Calculations on PdTiSi (#186) with DFT-PBEsol yield a formation energy from the elements of -0.80 eV atom⁻¹.

Calculations on Ni₃Mo (#194) with RPA@PBEsol (remark: doubtful: it includes the strain energy of another functional's geometry) yield a formation energy from the elements of 0.00 eV atom⁻¹.

With optB88-vdW, we obtain for Ca₃SeC₃ (#187) a formation energy from the elements of -0.76 eV atom⁻¹.

Calculations on Cd₇S₄TeSe₂ (#8) with hybrid DFT (HSE06) yield a formation energy from the elements of -0.74 eV atom⁻¹.

Calculations on ZrYN₂ (#123) with DFT-PBEsol yield a formation energy from the elements of -1.87 eV atom⁻¹.

Calculations on Pd₂SrSb (#166) with DFT (r2SCAN) yield a formation energy from the elements of -0.81 eV atom⁻¹.

Calculations on InCo₂Ti (#225) with DFT (r2SCAN) (remark: doubtful) yield a formation energy from the elements of -0.25 eV atom⁻¹.

As measured, FeLaO3 (Pnma) has a formation enthalpy of -1374 kJ/mol, or -2.848 eV/atom (298 K). With DFT (r2SCAN), we obtain for rhombohedral FeLaO₃ (#167) a formation energy from the elements of -2.72 eV atom⁻¹.

With hybrid DFT (HSE06), we obtain for Na₂RbCs₃As₂ (#156) a formation energy from the elements of -0.37 eV atom⁻¹.

With RPA@r²SCAN, we obtain for PbSc₃ (#221) a formation energy from the elements of -0.30 eV atom⁻¹.

With hybrid DFT (HSE06), we obtain for CoAuSe₂ (#194) a formation energy from the elements of -0.33 eV atom⁻¹.

With DFT-PBEsol, we obtain for Sn₂YAg (#123) a formation energy from the elements of -0.52 eV atom⁻¹.

With WC, we obtain for K3Cl2Br (P-3m1) (remark: doubtful: it includes the strain energy of another functional's geometry) a formation energy from the elements of -2.06 eV atom⁻¹.

Calculations on Ca₂GeSiN₄ (#82) with DFT-PBEsol yield a formation energy from the elements of -1.05 eV atom⁻¹.

Calculations on AuAgY₂Te (#187) with hybrid DFT (HSE06) yield a formation energy from the elements of -0.86 eV atom⁻¹.

Calculations on AlZr₂Sc (#139) with rev-vdW-DF2 yield a formation energy from the elements of -0.27 eV atom⁻¹.